{"compound": "B20 NiSi", "space_group": "P213", "method": "PBE", "density of states within about 0.2 eV of the Fermi level [states/eV per atom]": 0.349}
{"compound": "Hf2P", "space_group": "No. 189", "method": "PW91", "density of states within about 0.2 eV of the Fermi level [states/eV per atom]": 0.668}
{"compound": "T′-praseodymium cuprate", "system": "P = 10 GPa", "method": "PBE", "density of states within about 0.2 eV of the Fermi level [states/eV per atom]": 1.625, "spin polarisation near the Fermi level [%]": 95.53, "largest spin moment on one atom [μB]": 1.686, "measured": "Pr2CuO4 (I4/mmm) at ambient pressure: ordered moment 0.45 μB (single crystal, for Cu, 20 K, single-crystal neutron diffraction)"}
{"compound": "AgAuSn", "space_group": "I4/mmm", "system": "-1.5% uniaxial strain along [110]", "method": "RPBE", "density of states within about 0.2 eV of the Fermi level [states/eV per atom]": 0.342}
{"compound": "tantalum disulphide", "system": "2D form", "method": "r2SCAN", "density of states within about 0.2 eV of the Fermi level [states/eV per atom]": 0.731, "mean in-plane Young's modulus of the sheet [N/m]": 112.2}
{"compound": "Ti3Co3Ge2Si", "space_group": "P-6", "system": "+1.5% biaxial strain in the (10-10) plane", "method": "PBEsol", "density of states within about 0.2 eV of the Fermi level [states/eV per atom]": 0.755, "energy relative to the unstrained cell [meV/atom]": 5.126, "mean in-plane stress, positive in tension [GPa]": 4.728}
{"compound": "TaWS4", "space_group": "P-6m2", "system": "-2% biaxial strain in the (0001) plane", "method": "PBE+D3(BJ)", "density of states within about 0.2 eV of the Fermi level [states/eV per atom]": 0.383, "energy relative to the unstrained cell [meV/atom]": 13.61, "mean in-plane stress, positive in tension [GPa]": -6.064}
{"compound": "La2HgPbSi2", "space_group": "No. 44", "method": "r2SCAN", "density of states within about 0.2 eV of the Fermi level [states/eV per atom]": 0.344}
{"compound": "AuCdPb8", "space_group": "No. 21", "method": "PBEsol", "remark": "doubtful", "density of states within about 0.2 eV of the Fermi level [states/eV per atom]": 0.395}
{"compound": "TaSi3C4", "space_group": "P3m1", "system": "-1.6% uniaxial strain along [0001]", "method": "GFN1-xTB (tight binding)", "density of states within about 0.2 eV of the Fermi level [states/eV per atom]": 0.443, "energy relative to the unstrained cell [meV/atom]": 3.084, "uniaxial stress, positive in tension [GPa]": -5.346}
{"compound": "W4GaAlC2", "space_group": "No. 187", "method": "PBE", "density of states within about 0.2 eV of the Fermi level [states/eV per atom]": 0.577}
{"compound": "HfSn3Se8", "system": "2D form, under an in-plane biaxial strain of +1%", "method": "PBEsol", "remark": "doubtful", "density of states within about 0.2 eV of the Fermi level [states/eV per atom]": 0.086}
{"compound": "BaTi3O6", "space_group": "No. 123", "method": "PBE", "remark": "doubtful", "density of states within about 0.2 eV of the Fermi level [states/eV per atom]": 0.514, "spin polarisation near the Fermi level [%]": 72.46, "largest spin moment on one atom [μB]": 1.440}
{"compound": "AlCo2Ni", "space_group": "No. 11", "method": "r2SCAN", "density of states within about 0.2 eV of the Fermi level [states/eV per atom]": 0.633, "spin polarisation near the Fermi level [%]": -42.33, "largest spin moment on one atom [μB]": 1.680}
{"compound": "Sn3Ge5", "space_group": "Pm", "system": "+0.5% biaxial strain in the (001) plane", "method": "r2SCAN", "density of states within about 0.2 eV of the Fermi level [states/eV per atom]": 0.086, "energy relative to the unstrained cell [meV/atom]": 0.381, "mean in-plane stress, positive in tension [GPa]": 0.588}
{"compound": "WC-type niobium(III) nitride", "system": "(10-10) biaxial strain, ε = -1.6%", "method": "LDA", "density of states within about 0.2 eV of the Fermi level [states/eV per atom]": 0.126}
{"compound": "Cu2CdZn2O5", "space_group": "No. 160", "method": "r2SCAN+rVV10", "density of states within about 0.2 eV of the Fermi level [states/eV per atom]": 0.593}
{"compound": "Co2NiSi6", "space_group": "No. 139", "system": "(100) biaxial strain, ε = +1%", "method": "PBE", "density of states within about 0.2 eV of the Fermi level [states/eV per atom]": 0.262, "energy relative to the unstrained cell [meV/atom]": 2.482, "mean in-plane stress, positive in tension [GPa]": 2.948}
{"compound": "WMoIrPt", "space_group": "No. 25", "method": "rSCAN", "density of states within about 0.2 eV of the Fermi level [states/eV per atom]": 0.484, "mean Fermi velocity [10⁵ m/s]": 5.666}
{"compound": "indium monoantimonide", "space_group": "No. 59", "method": "PBE", "density of states within about 0.2 eV of the Fermi level [states/eV per atom]": 0.612, "mean Fermi velocity [10⁵ m/s]": 7.973}
{"compound": "ZnCdAl", "space_group": "No. 99", "system": "uniaxial strain ∥ [110]: -3%, transverse dimensions constant", "method": "LDA", "density of states within about 0.2 eV of the Fermi level [states/eV per atom]": 0.249, "mean Fermi velocity [10⁵ m/s]": 10.81, "energy relative to the unstrained cell [meV/atom]": 6.750, "uniaxial stress, positive in tension [GPa]": -4.671}
{"compound": "Fe2PtPd", "space_group": "No. 47", "system": "same cell size and shape as Fe2PtNi", "method": "PBEsol", "density of states within about 0.2 eV of the Fermi level [states/eV per atom]": 0.597, "mean Fermi velocity [10⁵ m/s]": 4.738, "spin polarisation near the Fermi level [%]": -30.63, "largest spin moment on one atom [μB]": 2.773}
{"compound": "ZnB4Sn", "space_group": "No. 47", "system": "P = 4 GPa", "method": "PW91", "density of states within about 0.2 eV of the Fermi level [states/eV per atom]": 0.187}
{"compound": "SiSn", "space_group": "No. 13", "method": "optB88-vdW", "density of states within about 0.2 eV of the Fermi level [states/eV per atom]": 0.454, "mean Fermi velocity [10⁵ m/s]": 9.108}
{"compound": "Tl2MnCoBr6", "space_group": "No. 164", "system": "+2.25% biaxial strain in (0001), no Poisson relaxation", "method": "PBEsol", "density of states within about 0.2 eV of the Fermi level [states/eV per atom]": 0.727, "spin polarisation near the Fermi level [%]": -71.52, "largest spin moment on one atom [μB]": 4.334}
{"compound": "TaNbCN", "space_group": "P3m1", "system": "+0.75% uniaxial strain along [0001]", "method": "PBEsol", "density of states within about 0.2 eV of the Fermi level [states/eV per atom]": 0.589, "mean Fermi velocity [10⁵ m/s]": 3.788, "energy relative to the unstrained cell [meV/atom]": 0.513, "uniaxial stress, positive in tension [GPa]": 1.960}
{"compound": "Cu2GeSiO6", "space_group": "No. 146", "method": "PBEsol", "density of states within about 0.2 eV of the Fermi level [states/eV per atom]": 0.594, "spin polarisation near the Fermi level [%]": -99.75, "largest spin moment on one atom [μB]": 0.631}
{"compound": "Cu3Al", "space_group": "P-3m1", "system": "at 2 GPa", "method": "r2SCAN", "density of states within about 0.2 eV of the Fermi level [states/eV per atom]": 0.244, "mean Fermi velocity [10⁵ m/s]": 8.482}
{"compound": "Hf2NTe", "space_group": "No. 25", "method": "PBE", "density of states within about 0.2 eV of the Fermi level [states/eV per atom]": 0.481, "mean Fermi velocity [10⁵ m/s]": 3.661}
{"compound": "TiHfCN", "space_group": "No. 123", "system": "(001) biaxial strain, ε = +1%", "method": "AM05", "density of states within about 0.2 eV of the Fermi level [states/eV per atom]": 0.282, "mean Fermi velocity [10⁵ m/s]": 6.912}
{"compound": "D03 Fe3Ni", "system": "P = 12 GPa", "method": "LDA", "density of states within about 0.2 eV of the Fermi level [states/eV per atom]": 1.348, "mean Fermi velocity [10⁵ m/s]": 1.804, "spin polarisation near the Fermi level [%]": -53.02, "largest spin moment on one atom [μB]": 2.514}
{"compound": "Ti3Al5", "space_group": "No. 47", "system": "(001) biaxial strain, ε = -1.5%", "method": "r2SCAN", "density of states within about 0.2 eV of the Fermi level [states/eV per atom]": 0.535, "energy relative to the unstrained cell [meV/atom]": 5.730, "mean in-plane stress, positive in tension [GPa]": -3.705}